Calculated properties

tetragonal NaAlSi [P4/nmm, tetragonal] by DFT (PBEsol) (remark: without LO-TO splitting) -> highest Γ-point phonon frequency 400 1/cm
tetragonal Sc2TiS4Cl2 [I4/mmm, tetragonal] by PET-OMat-S (machine-learned potential) (remark: without LO-TO splitting) -> highest Γ-point phonon frequency 375 1/cm
zinc-blende titanium(IV) carbide [F-43m, cubic] by DFT (PBE) (remark: without LO-TO splitting) -> highest Γ-point phonon frequency 546 1/cm
tetragonal GeHgSTe [P4/mmm, tetragonal] by DFT (PBEsol) (remark: without LO-TO splitting) -> highest Γ-point phonon frequency 160 1/cm
chalcopyrite CGSe by PET-OMAD-S+D3(BJ) (machine-learned potential) (remark: without LO-TO splitting) -> highest Γ-point phonon frequency 253 1/cm [experimental value: highest zone-centre phonon 257 cm⁻¹ (polarised infrared reflectivity)]
rhombohedral FeInGaO4 [R3m, rhombohedral] by SevenNet-l3i5 (machine-learned potential) (remark: not the ground state; without LO-TO splitting) -> highest Γ-point phonon frequency 576 1/cm
orthorhombic SnPbSi2O8 [Imm2, orthorhombic] by MACE-MPA-0 (machine-learned potential) (remark: without LO-TO splitting) -> highest Γ-point phonon frequency 789 1/cm
diamond cubic elemental silicon by DFT (PBEsol) (remark: without LO-TO splitting) -> highest Γ-point phonon frequency 508 1/cm [experimental value: highest zone-centre phonon 15.56 THz (diamond, Raman spectroscopy)]
trigonal InGaAlP3 [P3m1, trigonal] by PET-MAD-S 1.6 (machine-learned potential) (remark: without LO-TO splitting) -> highest Γ-point phonon frequency 433 1/cm
tetragonal Al3PAs2 [I-4m2, tetragonal] by PET-OMAD-S (machine-learned potential) (remark: without LO-TO splitting) -> highest Γ-point phonon frequency 419 1/cm
rock-salt caesium bromide [Fm-3m, cubic] by PBE+D4 (remark: without LO-TO splitting) -> highest Γ-point phonon frequency 71 1/cm [experimental value: CsBr (Pm-3m): highest zone-centre phonon 76.39 cm⁻¹ (measured phonon dispersion)]
rhombohedral ordered In0.5Ga0.5As0.5Sb0.5 [R3m, rhombohedral] by DFT (r2SCAN) (remark: without LO-TO splitting) -> highest Γ-point phonon frequency 242 1/cm
Al4NAsSb2 [R3m] by MACE-MPA-0 (machine-learned potential) (remark: without LO-TO splitting) -> highest Γ-point phonon frequency 658 1/cm
InGaAl2Se6 [Cm] by MACE-MPA-0 (machine-learned potential) (remark: without LO-TO splitting) -> highest Γ-point phonon frequency 406 1/cm
cubic LiHgP [F-43m, cubic], +2% biaxial strain in the (111) plane by PET-MAD-S 1.6+D3(BJ) (machine-learned potential) (remark: without LO-TO splitting) -> highest Γ-point phonon frequency 267 1/cm
tetragonal ordered In0.5Ga0.5S [P4/mmm, tetragonal] by DFT (PBEsol) (remark: without LO-TO splitting) -> highest Γ-point phonon frequency 246 1/cm
monoclinic TiGeO4 [P2_1/c, monoclinic], -4.5% uniaxial strain along [100] by DFT (PBEsol) (remark: without LO-TO splitting) -> highest Γ-point phonon frequency 808 1/cm
tetragonal CaSnZr2O6 [P4/mmm, tetragonal] by MACE-MPA-0 (machine-learned potential) (remark: without LO-TO splitting) -> highest Γ-point phonon frequency 771 1/cm
RbMg2AsSe [I-4m2] by MACE-MPA-0 (machine-learned potential) (remark: without LO-TO splitting) -> highest Γ-point phonon frequency 292 1/cm
CsCdBr3 [P63/mmc], +2% uniaxial strain along [11-20] by DFT (PBE) (remark: without LO-TO splitting) -> highest Γ-point phonon frequency 167 1/cm
MgZnSeTe [Pmm2], +1.5% biaxial strain in the (001) plane, other dimensions held by PET-OMat-S (machine-learned potential) (remark: without LO-TO splitting) -> highest Γ-point phonon frequency 259 1/cm
trigonal W2MoS6 [P3m1, trigonal], +3% biaxial strain in the (0001) plane, other dimensions held by PET-MAD-S 1.6+D3(BJ) (machine-learned potential) (remark: without LO-TO splitting) -> highest Γ-point phonon frequency 426 1/cm
HgTe [P3221], at 2 GPa by rev-vdW-DF2 (remark: without LO-TO splitting) -> highest Γ-point phonon frequency 160 1/cm [experimental value: HgTe (zinc blende, F-43m): highest zone-centre phonon 116 cm⁻¹ (film, 1.5 K, resonant Raman scattering)]
TaS2, sheet, +0.75% biaxial strain in its plane by PET-MAD-S 1.6 (machine-learned potential) (remark: without LO-TO splitting) -> highest Γ-point phonon frequency 369 1/cm